First-principles data

Q: What does DFT (LDA) give for WReTe4 in P-6m2, no. 187?
A: The magnetization M is 0.00 μ_B/atom.

Q: What does DFT-PBEsol give for CuGaF4 in Cmmm, no. 65 (fixed CuInF4 cell)?
A: The magnetization M is 0.02 μ_B/atom.

Q: What does hybrid DFT (HSE06) give for Hf2ZrTiO8 in P2?
A: The calculated band gap E_g is 4.62 eV.

Task: estimate the MEAM (force field) result for Co2Cu in I4/mcm (at 12 GPa).
Answer: V/N 11.8 Å³ per atom

Q: What does LAK give for Mo2Ru2CP3 in P3m1, no. 156 (biaxial ε_∥ = +2.25%, (0001) plane)?
A: The calculated band gap E_g is 0.00 eV.

Q: What does PET-MAD-S 1.6 (machine-learned potential) give for La2Pd2Pb in P4/mbm, no. 127 (remark: without LO-TO splitting)?
A: The ω_max(Γ) is 138 cm⁻¹.

Q: What does DFT-PBE give for Pb2HgTe3 in Imm2, no. 44 (remark: doubtful)?
A: The density of states within about 0.2 eV of the Fermi energy is 0.066 states/eV per atom.

Task: estimate the DFT-PBE result for LiZrNbAg in Pmm2 (-1% biaxial strain in the (100) plane).
Answer: V/N 18.0 Å³ per atom

Task: estimate the SevenNet-l3i5 (machine-learned potential) result for TaNb3As2Sb2 in Pmm2, no. 25 (remark: without LO-TO splitting).
Answer: ω_max(Γ) 252 cm⁻¹

Q: What does DFT-PBE give for Pb4SiC3 in P3m1, no. 156 (external pressure of 2 GPa)?
A: The calculated band gap E_g is 0.00 eV.

Q: What does DFT (LDA) give for Ge4SSe2Te in Pm, no. 6?
A: The calculated direct band gap is 0.726 eV.

Task: estimate the DFT (r2SCAN) result for Al2AsBi in P-4m2, no. 115 (remark: doubtful).
Answer: mean clamped-ion dielectric constant 11.29 and direction-averaged n(0) 3.359

Q: What does DFT-PBE give for ordered Cd0.5Zn0.5Te in P3m1, no. 156 (biaxial ε_∥ = +1.6%, (0001) plane)?
A: The calculated direct band gap is 0.610 eV.

Task: estimate the r²SCAN+rVV10 result for As3SbSe3Te3 in Pm, no. 6.
Answer: lowest optical-branch frequency at the BZ center (negative for an imaginary mode) -38.65 cm⁻¹

Task: estimate the PET-OMat-S (machine-learned potential) result for CoAu2Cu3 in P2/m, no. 10 (biaxial ε_∥ = +0.5%, (001) plane).
Answer: energy difference ΔE with respect to the unstrained lattice 0.502 meV per atom and average in-plane stress (σ_xx + σ_yy)/2 (tensile > 0) 1.147 GPa

Task: estimate the optB86b-vdW result for Sn2SSe3 in Pm.
Answer: V/N 25.4 Å³ per atom

Task: estimate the DFT-PBE result for Mg3SSe2 in P3m1 (-0.5% uniaxial strain along [11-20]).
Answer: lowest optical-branch frequency at the BZ center (negative for an imaginary mode) 48.98 cm⁻¹ and mean clamped-ion dielectric constant 4.450

Task: estimate the hybrid DFT (HSE06) result for ordered Sn0.5Si0.5O2 in Pmma, no. 51.
Answer: calculated band gap E_g 3.98 eV

Q: What does DFT-PBEsol give for Cd2BeSe3 in P3m1, no. 156?
A: The CBM effective mass is 0.10 mₑ.

Q: What does SevenNet-0 (machine-learned potential) give for ThIr2 in Fd-3m, no. 227?
A: The E_f is -0.85 eV/atom.
In experiments on it, the formation enthalpy is -234 kJ/mol (give or take 0.035, by high-temperature direct synthesis calorimetry).

Task: estimate the DFT-PBEsol result for YGaAl2N4 in P-42m (+1% uniaxial strain along [001]).
Answer: hole conductivity effective mass (directional harmonic mean) 1.504 mₑ, energy difference ΔE with respect to the unstrained lattice 0.422 meV per atom and applied uniaxial stress (σ > 0 for tension) 1.160 GPa

Q: What does PBE+U give for KCr7O12 in R-3, no. 148?
A: The magnetization M is 0.95 μ_B/atom.

Task: estimate the DFT-PBEsol result for Sn5Si6 in C2/c, no. 15 (external pressure of 6 GPa).
Answer: density of states within about 0.4 eV of the Fermi energy 0.443 states/eV per atom

Task: estimate the SevenNet-l3i5 (machine-learned potential) result for GaAlNAs in P3m1 (+2% biaxial strain in the (0001) plane).
Answer: V/N 17.3 Å³ per atom

Q: What does DFT-PBE give for PbSi5C5Sn in Pm, no. 6?
A: The density of states within about 0.4 eV of the Fermi energy is 0.183 states/eV per atom.

Q: What does DFT-PBE give for SnNi2P2 in Cmcm?
A: The a-axis length is 3.323 Å, the b-axis lattice constant is 11.07 Å and the unit-cell edge length c is 9.109 Å.

Q: What does MACE-MPA-0 (machine-learned potential) give for Al6C3As2 in R-3m, no. 166?
A: The lowest optical-branch frequency at the BZ center (negative for an imaginary mode) is 49.07 cm⁻¹.

Task: estimate the DFT-PBEsol result for LaYGa2O6 in P4/mmm (at 2 GPa).
Answer: V/N 11.1 Å³ per atom

Q: What does DFT-PBEsol give for Pb4C3Ge in P-4m2, no. 115 (biaxial ε_∥ = -3%, (001) plane)?
A: The V/N is 21.3 Å³ per atom.

Task: estimate the WC result for BaTaO3 in Pm-3m, no. 221.
Answer: V/N 13.5 Å³ per atom

Task: estimate the MACE-MPA-0 (machine-learned potential) result for Lu2GaAlO6 in Cm.
Answer: lowest optical-branch frequency at the BZ center (negative for an imaginary mode) 52.40 cm⁻¹

Q: What does vdW-DF-cx give for CaH12O6Br2 in P321, no. 150 (-0.5% [0001] uniaxial strain)?
A: The CBM effective mass is 0.40 mₑ.